{"formula": "orthorhombic SrInGa2", "sg": "Pnma, no. 62", "xc": "r2SCAN", "small-sphere absorption in water over the 400–700 nm range [μm²/μm³]": 12, "small-sphere absorption in water over the 700–1350 nm range [μm²/μm³]": 4.4}
{"formula": "rhombohedral NiGe(BO3)2", "sg": "R-3, no. 148", "xc": "r2SCAN+U", "elastic stiffness constant C11 [GPa]": 447, "elastic stiffness constant C12 [GPa]": 137, "elastic stiffness constant C13 [GPa]": 96.9, "elastic stiffness constant C33 [GPa]": 258, "elastic stiffness constant C44 [GPa]": 81.9, "elastic stiffness constant C14 [GPa]": 20.5}
{"formula": "tetragonal KScS4", "sg": "P4/nbm, no. 125", "xc": "r2SCAN", "effective mass of electrons [m0]": 0.86}
{"formula": "tetragonal HfAgIn2", "sg": "P4/mmm, no. 123", "xc": "r2SCAN", "ρλ along the worst axis [×10⁻¹⁶ Ω m²]": 14.4}
{"formula": "orthorhombic Co5In", "sg": "Cmmm, no. 65", "xc": "r2SCAN", "atomic volume [Å3/atom]": 12.6}
{"formula": "Hf3RuZn2", "sg": "P4/mmm", "xc": "r2SCAN", "modulus of elasticity in shear [GPa]": 71.0, "elastic modulus (E) [GPa]": 184, "Poisson's ratio (μ)": 0.29, "ρ_calc [g cm⁻³]": 12.2, "bulk modulus −V(∂P/∂V) [GPa]": 147, "universal elastic anisotropy (AU)": 0.47}
{"formula": "monoclinic Sc6Ge2As3Te", "sg": "C2/m, no. 12", "xc": "r2SCAN", "ε′(633 nm)": 6.3, "imaginary permittivity ε″ at 633 nm": 12}
{"formula": "hexagonal KBiZn4O7", "sg": "P6_3mc, no. 186", "xc": "HSE06", "calculated minimum direct band gap [eV]": 1.52, "calculated Eg^SOC [eV]": 1.55, "calculated direct band gap with SOC [eV]": 1.55}
{"formula": "trigonal RbVBr3", "sg": "P-3c1, no. 165", "xc": "r2SCAN+U+rVV10", "atomic volume [Å3/atom]": 29.6, "measured": "RbVBr3 (P63/mmc): volume = 29.85 Å³/atom (diffraction)"}
{"formula": "orthorhombic MgNiMoO(PO4)2", "sg": "Pnma, no. 62", "xc": "r2SCAN+U", "first-neighbor distance r(P–O) [Å]": 1.52, "first-neighbor distance r(Mo–O) [Å]": 1.89, "first-neighbor distance r(Mg–O) [Å]": 2.00, "first-neighbor distance r(Ni–O) [Å]": 2.06}
{"formula": "rhombohedral CaLaAsTe", "sg": "R3m, no. 160", "xc": "r2SCAN", "r2SCAN band gap before spin-orbit correction [eV]": 1.08}
{"formula": "tetragonal BaCuIn6", "sg": "P4/mmm, no. 123", "xc": "r2SCAN", "average Bader volume of Ba [Å³]": 29.3, "average Bader volume of Cu [Å³]": 18.1, "average Bader volume of In [Å³]": 27.4}